Computed values

CoZnO2 (P3m1) / DFT-PBE / largest spin moment on one atom 2.442 μB
Ba2O6RuTi (P4/mmm) / rSCAN (remark: doubtful) / largest spin moment on one atom 1.407 μB
Ba2LaRuO6 (R-3) / DFT-r2SCAN / largest spin moment on one atom 2.099 μB; vs measured: Ba2LaRuO6 (P-1): ordered moment 1.96 μB (powder, for Ru, neutron diffraction)
HgCoO2 (Pna21) / DFT-r2SCAN / largest spin moment on one atom 2.620 μB
NaVOH3 (P-1) / DFT-r2SCAN (remark: not the ground state) / largest spin moment on one atom 0.749 μB
CdMn2Te3 (P3m1), +2% [0001] uniaxial strain / DFT-HSE06 / largest spin moment on one atom 4.433 μB
Mo3S5Se3Ta (P3m1), (0001) biaxial strain, ε = +3% / DFT (LDA) (remark: doubtful) / largest spin moment on one atom 0.008 μB
AsMnNaO4 (Pnma) / DFT-PBE (remark: not the ground state) / largest spin moment on one atom 4.102 μB
Tl2Ti2V2O11 (C2/m) / DFT-r2SCAN / largest spin moment on one atom 0.850 μB
H12N6NiO4 (C2/m) / rev-vdW-DF2 / largest spin moment on one atom 1.448 μB
Cu2Rh (I4/mmm) / DFT-PBE (remark: doubtful) / largest spin moment on one atom 0.211 μB
TiFeCl6, sheet / optB86b-vdW / largest spin moment on one atom 3.536 μB
C4MgO12V2 (C2) / DFT-r2SCAN / largest spin moment on one atom 1.870 μB
Mn3O14Sb3Y2 (C2/m) / DFT-r2SCAN / largest spin moment on one atom 4.590 μB
AuFeO7V2 (C2), (001) biaxial strain, ε = +1.5% / DFT-PBE / largest spin moment on one atom 3.926 μB / energy relative to the unstrained cell 1.638 meV/atom / mean in-plane stress, positive in tension 1.524 GPa
B2Ba2FeO6 (P21/c) / PBE+U / largest spin moment on one atom 3.740 μB
CrCuF4 (I41md) / DFT-r2SCAN / largest spin moment on one atom 3.190 μB
Cs2VCl3Br3 (R3m), at 3 GPa / DFT-HSE06 / largest spin moment on one atom 1.092 μB
B3MnO6 (Ibam) / PBE+U / largest spin moment on one atom 4.530 μB
Lu2MoN2O2 (P-6m2), pressurized to 2.5 GPa / DFT-HSE06 / largest spin moment on one atom 0.799 μB
Zn2MnAs2O9 (I4cm) / PBE+U / largest spin moment on one atom 3.560 μB
MnO2Zn (Cm) / DFT-PBE / largest spin moment on one atom 4.304 μB
Fe3Na2O8Ta (C2/m) / DFT-r2SCAN / largest spin moment on one atom 4.120 μB
Al4Au4Gd2La (Immm) / PBE+U / largest spin moment on one atom 6.950 μB